Calculated properties

r2SCAN+rVV10 predicts that CrVTe4 [P21/c] has a net magnetization of 0.8 Bohr magnetons per atom.
DFT (r2SCAN) predicts that VTaGe2 [Pnnm, no. 58] has a volume of 15 A^3/atom.
r2SCAN+rVV10 gives HfNiS3 [Pnma, no. 62] a largest local moment of 1.30 Bohr magnetons, a magnetisation μ_0M of 0.00 T and an energy of the lowest non-ferromagnetic order relative to the ferromagnetic state of -154 meV per magnetic atom.
DFT (r2SCAN) gives VTiAgO5 [P2_1/m, no. 11] a volume of 13 A^3/atom.
r2SCAN+rVV10 gives Ir2WTe6 [P21/m] a formation energy from the elements of -0.2 eV/atom.
DFT (r2SCAN) gives AlCo5Si2 [Immm, no. 71] a largest local moment of 1.79 Bohr magnetons, a magnetisation μ_0M of 0.78 T, a magnitude of the spin polarisation of the Fermi-level density of states of 23 % and an energy of the lowest non-ferromagnetic order relative to the ferromagnetic state of 30 meV per magnetic atom.
DFT (r2SCAN) gives HfTe [P4/nmm, no. 129] a formation energy from the elements of -0.8 eV/atom.
DFT (r2SCAN) predicts that the (100) face of Co10FeB3 [Fm-3m, no. 225] has a γ_surf of 2.7 J/m2.
r2SCAN+U predicts that TaFeO4 [I4_1md, no. 109] has an average voltage vs. Li down to 1.5 V of 2.24 V, a gravimetric Li capacity (1.5 V lower cut-off) of 267 mAh/g, a volume change on Li uptake down to 1.5 V of 29 % and a theoretical Fe redox share of the capacity, assuming full reduction of 100 %.
hybrid DFT (HSE06) gives (NO2)2Zr4(NO3)(PO4)2(OH)F10 [P1] a theoretical VBM–CBM gap of 4.0 eV.
DFT (r2SCAN) gives WHfO4 [P2_1/c, no. 14] a theoretical density of 10.11 g/cm3, a formation energy with respect to competing phases of 24 meV atom⁻¹, an energy of cohesion of 7.21 eV/atom and a N(E_F) of 0.07 per eV per atom.
r2SCAN+U predicts that MnBeO2 [Pca2_1, no. 29] has a formation energy from the elements of -2.5 eV/atom.
DFT (r2SCAN) predicts that SrCO3 [P6_2, no. 171] has a volume of 20 A^3/atom. In the lab, SrCO3 (Pnma) shows a volume of 12.76 Å³/atom (diffraction).
r2SCAN+rVV10 predicts that Sn2Fe2Ni2MgSe7 [Immm, no. 71] has a net magnetization of 0.1 Bohr magnetons per atom.
r2SCAN+rVV10 predicts that Hf2NiTe2 [P-3m1, no. 164] has a theoretical density of 8.98 g/cm3, a formation energy with respect to competing phases of 314 meV atom⁻¹, an energy of cohesion of 5.13 eV/atom and a N(E_F) of 0.83 per eV per atom.
DFT (r2SCAN) gives Mg2Y2BaC3 [P1, no. 1] a theoretical VBM–CBM gap of 0.0 eV.